Experiment gives unstrained SnCdLi2S4 (Pmn21) a volume of 22.48 Å³/atom (296 K, diffraction). At the PBEsol+D3(BJ) level, SnCdLi₂S₄ in #121 (biaxial ε∥ = -3%, (001) plane) shows a volume per atom of 21 A^3/atom.

At the TM level, HfAgPO₅ in #15 shows a volume per atom of 13 A^3/atom.

As measured, LaNbO4 (C2/c) has a volume of 13.85 Å³/atom (diffraction). According to HISS, lanthanum orthoniobate in #141 has a volume per atom of 16 A^3/atom.

At the DFT-LDA level, TiHfAl₄O₁₀ in #38 shows a hole eff. mass (directional harmonic avg.) of 1.031 m₀.

At the PET-OMat-S (machine-learned potential) level, Zn₅Sc in #216 shows a volume per atom of 16 A^3/atom.

According to WC, In₅N₂PAs₂ in #44 has an average DOS within approximately ±0.4 eV of the Fermi level of 0.052 states/eV per atom.

According to OFR2, Zn₂AuBa in #166 has an average DOS within approximately ±0.2 eV of the Fermi level of 0.684 states/eV per atom and an average vF of 5.067 10⁵ m/s.

At the PET-MAD-S 1.6+D3(BJ) (machine-learned potential) level, BaCaBeSb2 in Cmc21 (at 1 GPa) shows a volume per atom of 29 A^3/atom.

Experimentally, unstrained Mn0.50Zn0.50 (alloy, β1, CsCl type, Pm-3m) has an ordered moment of 3.4 μB (for Mn, canted, total Mn moment, neutron diffraction). According to LAK, B2 ZnMn in Pm-3m (on the lattice of TaMn) has an average DOS within approximately ±0.2 eV of the Fermi level of 0.404 states/eV per atom, an average vF of 7.767 10⁵ m/s, a degree of spin polarisation around EF of -32.68 % and a maximum spin magnetic moment on a single atom of 3.946 μB.

At the MACE-MPA-0 (machine-learned potential) level, gallium orthovanadate in #12 shows a volume per atom of 12 A^3/atom.

At the GGA-PBEsol level, Co₂VNbTi₈ in #139 shows an average DOS within approximately ±0.4 eV of the Fermi level of 1.550 states/eV per atom, a highest Γ-point phonon frequency of the simulation cell of 289.7 1/cm and a mixing energy relative to Ti₄NbCo and Ti₄VCo in the P4/mmm structure of 15.14 meV per atom.

As measured, unstrained SiO2 (P42/mnm) has an optical gap of 8.75 eV (single crystal, 290 K, optical absorption threshold). According to r²SCAN, α-cristobalite silicon(IV) oxide in #92 (biaxial ε∥ = -1%, (110) plane) has a calculated direct band gap of 6.383 eV.

At the DD-RSH-CAM level, Mg3SSe2 in Immm (at 5 GPa) shows a calculated bandgap energy of 3.3 eV.

According to PET-OMAD-S (machine-learned potential), SnMoTa₃P₃ in #38 has a compression modulus of 177 GPa.

According to DFT-LDA, Sr3ZnO4 in Cmmm has a calculated bandgap energy of 1.8 eV.

At the r²SCAN+rVV10 level, Sn2Hg2SeTe3 in R3m shows a calculated density of 8.140 g/cc, an average nearest-neighbor distance of 3.019 Å, an a of 4.309 Å, a unit-cell parameter c of 41.87 Å and a mean distance between the mercury site and the 6 closest atoms of 3.037 Å.

Experimentally, MgTe (β, wurtzite, P63mc) has a static permittivity of 6.1. According to r²SCAN, MgTe in F-43m has an εs of 7.

At the r²SCAN level, Al₃Ca₂Ge in #187 shows an enthalpy of formation of -0.4 eV per atom.

At the GGA-PBEsol level, BiAgNa₂ in #63 shows a volume per atom of 27 A^3/atom.

According to GGA-PBEsol, diantimony trisulfide in #43 (remark: without LO-TO splitting) has a maximum zone-center phonon frequency (no LO-TO splitting) of 296 1/cm.

According to GGA-PBEsol, RhAcH₆ in #166 (biaxial ε∥ = -2%, (0001) plane) has a lowest q = 0 optical phonon frequency ν_opt (minus sign if imaginary) of 92.68 1/cm.

At the PET-OMat-S (machine-learned potential) level, Hf₄C₂SbP in #187 shows a compression modulus of 160 GPa.

At the HSE level, Pt2Cu3Ni3 in Fmmm shows a total magnetic moment per atom of 0.4 Bohr magnetons per atom.

When MnTe (hexagonal, P63/mmc) is measured, the optical gap is 1.25 eV (300 K, optical absorption and reflection). At the HSE level, manganese monotelluride in #36 shows a calculated bandgap energy of 2.9 eV.

At the rVV10 level, Sn3S2Se2Te2 in P3m1 (remark: without LO-TO splitting) shows a maximum zone-center phonon frequency (no LO-TO splitting) of 267 1/cm.

When NbSrNO2 (perovskite, I4/mcm) is measured, the band gap is 1.8 eV (powder, UV-vis diffuse reflectance spectroscopy). According to mBEEF, NbSrNO₂ in #46 has a calculated direct band gap of 2.270 eV.

According to r²SCAN, VCu₂LiSe₄ in #111 (remark: doubtful) has a hole eff. mass (directional harmonic avg.) of 0.716 m₀.

At the DD-PBE0 level, AlNbO4 in Cmmm (-3% uniaxial strain along [100]) shows a calculated bandgap energy of 3.4 eV.

According to PBEsol on HSE06 bands+SOC, Al3PSb2 in I-4m2 (-1.5% biaxial strain in the (001) plane) has a mean mobility of electrons over crystal directions at 300 K of 876.5 cm²/(V s), a μn (∥ strain plane, avg., 300 K) of 957.0 cm²/(V s), a mobility of electrons along the normal to the strained plane at T = 300 K of 715.4 cm²/(V s), a directionally averaged hole mobility at 300 K of 1045 cm²/(V s), an in-plane averaged hole mobility μh (strained plane, T = 300 K) of 1241 cm²/(V s) and a hole mobility μ⊥ at 300 K (perpendicular to the strain plane) of 652.3 cm²/(V s).

According to GW (G₀W₀@PBE), ZnBeS₂ in #115 (1.5 GPa) has a calculated direct band gap of 4.385 eV.

At the rVV10 level, As₂S₂Se in #166 shows a hole eff. mass (directional harmonic avg.) of 0.450 m₀, an arithmetic mean of the Voigt and Reuss shear moduli of 26.41 GPa, a Young's modulus E in the Hill approximation of 65.78 GPa, a stiffness matrix element C11 of 108.6 GPa and a stiffness matrix element C12 of 33.66 GPa.

At the SOGGA level, CaSrS₄ in #13 shows a volume per atom of 24 A^3/atom.